Computed values

Calculations on tetragonal SnHgK2Se4 (space group I-42m, No. 121) (+1.5% biaxial strain in the (001) plane) with DFT (r2SCAN) yield a min. optical phonon freq. at Γ (imag. as negative) of 35.21 1/cm.

Calculations on rhombohedral CaS (space group R3m, No. 160) with evGW0@PBEsol yield a calculated band-gap energy of 4.36 eV. In experiments on CaS (Fm-3m), the band gap is 4.41 eV.

With DFT (r2SCAN), we obtain for MgAgSb (space group F-43m) a volume per atom of 22.9 A^3/atom. When MgAgSb (I-4c2) is measured, the volume is 22.27 Å³/atom (diffraction).

Calculations on monoclinic K2HSCl (space group P21/m, No. 11) with DFT-PBEsol yield an electron band mass of 0.43 m0.

With DFT (r2SCAN), we obtain for rhombohedral BiInTe2 (space group R3m, No. 160) a volume per atom of 35.6 A^3/atom.

With vdW-DF-cx, we obtain for tetragonal zircon VBiO4 (space group I41/amd, No. 141) (+0.75% biaxial strain in the (001) plane) a calculated band-gap energy of 2.79 eV.

Calculations on rhombohedral CS2 (space group R-3c, No. 167) with rVV10 (remark: without LO-TO splitting) yield a maximum zone-center phonon frequency (no LO-TO splitting) of 1518 1/cm. Experiment gives CS2 (Cmce) a highest zone-centre phonon of 1530 cm⁻¹ (ATR infrared).

Calculations on CuAu-ordered AlCuS2 (at 3 GPa) with MS-B86bl yield a calculated band-gap energy of 2.00 eV. Experimentally, AlCuS2 (chalcopyrite, I-42d) at ambient pressure has a band gap of 3.49 eV.